Calculated properties

MoOS7W3 (space group Pm, No. 6); HSE06+D3(BJ); volume per atom: 16 Å³ per atom
Lu2MgO6Si (space group R-3, No. 148); WC; volume per atom: 10 Å³ per atom
MgPb2S2Se (space group Immm, No. 71); DFT-LDA; volume per atom: 23 Å³ per atom
AsGeSe (space group Pnna, No. 52), +1.5% uniaxial strain parallel to [010]; r2SCAN+D3(BJ); volume per atom: 26 Å³ per atom [experimental value: unstrained AsGeSe (Pnna): volume = 24.94 Å³/atom (diffraction)]
AuCuHgS4Sn (space group I-4, No. 82); hybrid DFT (HSE06); volume per atom: 23 Å³ per atom
HfVSn (space group I4/mmm); rev-vdW-DF2; volume per atom: 20 Å³ per atom
Rb4OBrI (space group I4mm); optB88-vdW; volume per atom: 38 Å³ per atom
MoN (space group P63/mmc), +1.2% biaxial strain in the (11-20) plane; SevenNet-0 (machine-learned potential); volume per atom: 10 Å³ per atom [experimental value: unstrained MoN (P63mc): volume = 10.01 Å³/atom (diffraction)]
Li2TiF6 (space group P-31m); SevenNet-0+D3(BJ) (machine-learned potential); volume per atom: 10 Å³ per atom [experimental value: Li2TiF6 (P42/mnm): volume = 10.64 Å³/atom (diffraction)]
AlBNP (space group Pmm2); OFR2; volume per atom: 11 Å³ per atom
Cu2InMg (space group P4/mmm, No. 123); PET-OMat-S (machine-learned potential); volume per atom: 16 Å³ per atom
SrMgAgSn2 (space group I-4m2), +1.5% uniaxial strain along [001]; SevenNet-l3i5 (machine-learned potential); volume per atom: 27 Å³ per atom
BBi3In2 (space group Cm, No. 8); HSE12s+SOC; volume per atom: 27 Å³ per atom
AuFeP2Sr2 (space group P-6m2, No. 187); hybrid DFT (HSE06) (remark: not the ground state; doubtful); volume per atom: 23 Å³ per atom
Al5TaTiZr (space group P4/mmm, No. 123); PET-OMat-S (machine-learned potential); volume per atom: 17 Å³ per atom
Ca2H4Pt (space group I4/mmm, No. 139); B3PW91; volume per atom: 12 Å³ per atom
PbSeSn4Te4 (space group I4mm, No. 107); r2SCAN+rVV10; volume per atom: 32 Å³ per atom
MgHg3S4 (space group P-43m); DFT-LDA; volume per atom: 24 Å³ per atom
Ga2S6Sr3 (space group I4/mmm, No. 139); HISS; volume per atom: 24 Å³ per atom
Pb3S2Se3Sn2 (space group R3m, No. 160), under biaxial strain of -0.5% in the (11-20) plane; DFT (r2SCAN); volume per atom: 27 Å³ per atom
Ag4CuPt (space group C2/m, No. 12); EAM (force field); volume per atom: 16 Å³ per atom
Co3LaPd2 (space group Cmmm, No. 65), -2% uniaxial strain parallel to [010]; r2SCAN+rVV10; volume per atom: 16 Å³ per atom
Cu3Zn2Sb (space group P-3m1); DFT (r2SCAN); volume per atom: 15 Å³ per atom
Cu4Sn2Se3STe2 (space group P1); MACE-MPA-0+D3(BJ) (machine-learned potential); volume per atom: 24 Å³ per atom
discandium carbide (Sc2C) (space group Pnnm, No. 58); DFT-LDA; volume per atom: 16 Å³ per atom
HfSn2 (space group Cmcm, No. 63), under biaxial strain of -1.5% in the (001) plane; MACE-MPA-0 (machine-learned potential); volume per atom: 22 Å³ per atom
Ba2CaZn3O3S3 (space group R3), -3% biaxial strain in the (0001) plane; DFT (r2SCAN); volume per atom: 19 Å³ per atom
silver aluminum disulfide (AgAlS2) (space group P-4m2, No. 115), under 0.5 GPa pressure; PET-OMat-S (machine-learned potential); volume per atom: 21 Å³ per atom [experimental value: AgAlS2 (P3m1) at ambient pressure: volume = 18.14 Å³/atom (diffraction)]
CaNbSbO6 (space group Cm); MACE-MPA-0+D3(BJ) (machine-learned potential); volume per atom: 14 Å³ per atom
Al2LuPd4Y (space group P-6m2, No. 187); DFT (PBEsol); volume per atom: 18 Å³ per atom
AuPt5 (space group P4/mmm, No. 123), under biaxial strain of -2.4% in the (001) plane; BEEF-vdW; volume per atom: 16 Å³ per atom
Hf2OZr2 (space group P4/mmm, No. 123); DFT (PBEsol); volume per atom: 18 Å³ per atom